Simulation summary

AlB2N2P (Cm), -0.5% uniaxial strain along [001] by PBE+D3(BJ) (remark: without LO-TO splitting) -> highest-frequency Γ mode without LO–TO splitting 1379 cm^-1
TaNbW5Mo (R3m), +0.8% biaxial strain in the (0001) plane by r²SCAN -> length of lattice vector a 4.561 Å, unit cell dimension c 21.98 Å, theoretical density 16.21 g/cc, average nearest-neighbor distance 2.720 Å, min. Nb–1NN distance 2.743 Å, longest Nb bond length in the first coordination shell 2.806 Å
hexagonal As1 Ni2 Sb1 (P$\bar{6}$m2), pressure: 4 GPa by GGA-PBE (remark: without LO-TO splitting) -> highest-frequency Γ mode without LO–TO splitting 288 cm^-1
monoclinic Hf4 Se7 Te1 (Pm), (001) biaxial strain, ε = +3% by PBE+D3(BJ) -> longest Se bond length in the first coordination shell 2.698 Å, (001) out-of-plane strain -1.383 %
defect chalcopyrite cadmium selenogallate by GGA-PBEsol -> mean atomic volume 25 Å^3/atom; vs expt.: volume = 25.28 Å³/atom (diffraction)
trigonal Ge6 Si1 Sn5 (P3m1), (11$\bar{2}$0) biaxial strain, ε = -3% by GGA-PBEsol (remark: doubtful) -> energy difference ΔE with respect to the unstrained lattice 18.15 meV atom⁻¹
trigonal Cd3 Mg1 Te6 Zn2 (P3m1), (0001) biaxial strain, ε = -1% by PBEsol+D3 -> calculated band gap E$_{g}$ 1.0 eV
rhombohedral KLuS$_{2}$ (potassium lutetium sulfide) (R$\bar{3}$m), (10$\bar{1}$0) biaxial strain, ε = -1.5% by GGA-PBEsol (remark: without LO-TO splitting) -> highest-frequency Γ mode without LO–TO splitting 286 cm^-1; vs expt.: unstrained KLuS2 (R-3m): highest zone-centre phonon = 287 cm⁻¹ (single crystal, 300 K, Raman)
trigonal C2 Cs2 Pt1 (P$\bar{3}$m1) by r²SCAN -> electron effective mass m* 0.33 m_0
tetragonal Hg1 S1 Se1 Zn1 (P4/mmm) by PET-OMat-S (machine-learned potential) -> softest optical mode frequency at q = 0 (negative if unstable) -128.9 cm^-1
monoclinic Mg1 N4 Si2 Zn1 (P2$_{1}$), uniaxially strained by -3% along [001] by GGA-PBE -> length of lattice vector a 5.344 Å, lattice parameter b 5.091 Å, unit cell dimension c 6.205 Å, theoretical density 3.972 g/cc, average nearest-neighbor distance 1.821 Å, min. Si–1NN distance 1.735 Å
InTe (Pnnm) by GGA-PBEsol -> mean atomic volume 30 Å^3/atom; vs expt.: InTe (Fm-3m): volume = 29.22 Å³/atom (diffraction)
trigonal Nb2 S6 Sn1 (P$\bar{3}$m1) by r²SCAN+rVV10 -> softest optical mode frequency at q = 0 (negative if unstable) 25.33 cm^-1
rhombohedral Cd1 Pb3 S4 (R$\bar{3}$m) by GGA-PBEsol -> mean atomic volume 24 Å^3/atom
orthorhombic Ba1 I1 P1 Pb1 (Pmm2), pressure: 2 GPa by GGA-PBE -> length of lattice vector a 4.223 Å, lattice parameter b 5.006 Å, unit cell dimension c 8.328 Å, theoretical density 4.739 g/cc, average nearest-neighbor distance 2.934 Å, min. P–1NN distance 2.700 Å
diaspore (AlHO$_{2}$) by MACE-MPA-0 (machine-learned potential) -> formation energy -2.5 eV per atom; vs expt.: formation enthalpy = -1000 kJ/mol (α, orthorhombic, 298.15 K)
orthorhombic K1 O3 Pd1 Y1 (Imm2) by GGA-PBEsol -> mean atomic volume 14 Å^3/atom
trigonal Co2 Mg1 O3 (P3m1) by mBJ (remark: doubtful) -> hole eff. mass (directional harmonic avg.) 1.393 m_0
rhombohedral F2 H1 Li1 (R$\bar{3}$m), (0001) biaxial strain, ε = -2% by PBE0@PBE -> calculated band gap E$_{g}$ 11.3 eV
orthorhombic Cl1 I1 Na2 (Amm2) by GW (G0W0@PBEsol) -> calculated minimum direct band gap 5.487 eV
Mo1 S2 Se2 W1, free-standing 2D crystal by GGA-PBEsol -> length of lattice vector a 3.209 Å, lattice parameter b 5.545 Å, average nearest-neighbor distance 2.433 Å, distance between the outermost atomic planes 3.371 Å, min. S–1NN distance 2.386 Å, longest S bond length in the first coordination shell 2.400 Å
wurtzite magnesium telluride by MACE-MPA-0+D3(BJ) (machine-learned potential) -> softest optical mode frequency at q = 0 (negative if unstable) 31.50 cm^-1
rhombohedral C1 Hf1 N4 Ti4 (R3m) by PET-OMAD-S (machine-learned potential) -> formation energy -1.8 eV per atom
TiWN (Cm), -2.25% biaxial strain in the (001) plane by rev-vdW-DF2 -> density of states within about 0.2 eV of the Fermi energy 0.358 states/eV per atom
monoclinic S1 Se1 Sn4 Te2 (C2/m) by MACE-MPA-0 (machine-learned potential) (remark: without LO-TO splitting) -> highest-frequency Γ mode without LO–TO splitting 143 cm^-1
monoclinic Hf3 Si4 Zr1 (Pm), pressure: 2 GPa by r²SCAN -> mean atomic volume 17 Å^3/atom
TiIrO4 (Cmmm), +0.5% uniaxial strain along [001] by GGA-PBEsol -> mean atomic volume 11 Å^3/atom
tetragonal Ruddlesden-Popper Sr3Hf2O7 (I4/mmm), at 3 GPa by GGA-PBEsol -> electron effective mass m* 0.48 m_0
Zr2InB (P63/mmc), +4.5% shear strain between [11-20] and [1-100] by MACE-MPA-0 (machine-learned potential) -> energy difference ΔE with respect to the unstrained lattice 4.230 meV atom⁻¹, shear stress 1.578 GPa
tetragonal Nb1 O6 Sr2 Ti1 (P4/mmm), (001) biaxial strain, ε = -1% by GGA-PBE -> mean atomic volume 13 Å^3/atom
cubic Ga3 Li1 (Pm$\bar{3}$m), at the lattice parameters of LuGa$_{3}$ by MACE-MPA-0 (machine-learned potential) -> B$_{0}$ 27 GPa
rhombohedral Al2 As1 P1 (R3m), (11$\bar{2}$0) biaxial strain, ε = -3.6% by PBE0@PBE -> calculated band gap E$_{g}$ 2.1 eV